DFT results

compound & space group & system & theory & result & experiment \\
\hline
TiNbRu4Al2 intermetallic & P4/mmm, #123 & Si_Al center (site 2 of 2), site fraction 1/8 & LDA & unit cell dimension a 4.262 Å; cell length c 6.031 Å; mean dopant–neighbour distance over the 8 closest atoms 2.574 Å; volumetric strain based on volume per atom -0.447 % & - \\
PtPdTe4 & P21/c & - & PBEsol & unit cell dimension a 6.597 Å; unit-cell parameter b 6.587 Å; cell length c 6.568 Å & - \\
scandium gallium nitride (Sc2GaN3) & I4/mmm, #139 & - & PBEsol & unit cell dimension a 3.122 Å; cell length c 13.13 Å; crystal density 5.233 g cm⁻³; mean nearest-neighbor separation 2.151 Å; smallest interatomic separation 2.145 Å & - \\
tungsten molybdenum telluride (WMoTe4) & P-6m2, #187 & - & rev-vdW-DF2 & unit cell dimension a 3.535 Å; cell length c 14.11 Å & - \\
cinnabar (HgS) & P3221 & Al substituting for Hg, 8.33% Al & r2SCAN+D3(BJ) & unit cell dimension a 4.125 Å; cell length c 9.582 Å; mean dopant–neighbour distance over the 2 closest atoms 2.248 Å & - \\
hafnium titanium carbide (Hf2TiC3) & P-3m1, #164 & Nb_Ti center, site fraction 1/4 & PBE & unit cell dimension a 3.230 Å; cell length c 7.893 Å; mean dopant–neighbour distance over the 6 closest atoms 2.244 Å; volumetric strain based on volume per atom 0.624 % & - \\
palladium arsenide (Pd2As) & P31m, #157 & - & r²SCAN & unit cell dimension a 6.683 Å; cell length c 3.646 Å & - \\
indium aluminum nitride (InAl5N6) & Cm, #8 & B_Al center (site 4 of 5), site fraction 1/10 & PBEsol & unit cell dimension a 16.41 Å; unit-cell parameter b 3.132 Å; cell length c 5.044 Å; mean dopant–neighbour distance over the 4 closest atoms 1.703 Å; volumetric strain based on volume per atom -3.660 % & - \\
β1-NiZn & - & ε_biaxial = +3%, strain plane (001) & PBE & unit cell dimension a 2.792 Å; cell length c 3.133 Å & unstrained NiZn (L1_0, P4/mmm): a = 2.76, c = 3.22 Å (small primitive tetragonal cell) \\
seifertite (SiO2) & Pbcn & - & PBE & unit cell dimension a 4.114 Å; unit-cell parameter b 5.082 Å; cell length c 4.528 Å & a = 4.099, b = 5.018, c = 4.547 Å (powder, on the paper's own axes) \\
C15 TaCo2 & Fd-3m & Pd substituting for Co, 1 in 16 & PBE & unit cell dimension a 6.767 Å; mean dopant–neighbour distance over the 6 closest atoms 2.468 Å; volumetric strain based on volume per atom 1.850 % & - \\
indium aluminum phosphide (In5Al2P7) & R3m, #160 & - & PBEsol & unit cell dimension a 4.072 Å; cell length c 69.88 Å & - \\
yttrium aluminum germanide (YAl2Ge2) & P-3m1, #164 & Si_Ge center, site fraction 1/12 & r²SCAN & unit cell dimension a 4.220 Å; cell length c 6.663 Å; mean dopant–neighbour distance over the 4 closest atoms 2.496 Å; volumetric strain based on volume per atom -0.213 % & - \\
As6 In7 Sb1 & I-4m2, #119 & Sn_In center (site 4 of 4), doped with 14.3% tin & r²SCAN & unit cell dimension a 4.421 Å; cell length c 43.03 Å; mean dopant–neighbour distance over the 4 closest atoms 2.753 Å; volumetric strain based on volume per atom 2.035 % & - \\
gamma-HMnO2 & P21/c & Cl substituting for O (3-fold site), 1 in 16 & r²SCAN & unit cell dimension a 5.446 Å; unit-cell parameter b 5.436 Å; cell length c 5.511 Å; d_avg (doped site to nearest atom) 1.936 Å; volumetric strain based on volume per atom 8.943 % & - \\
scandium aluminum nitride (Sc3Al2N5) & C2/m, #12 & - & PBEsol & unit cell dimension a 10.15 Å; unit-cell parameter b 3.065 Å; cell length c 7.482 Å & - \\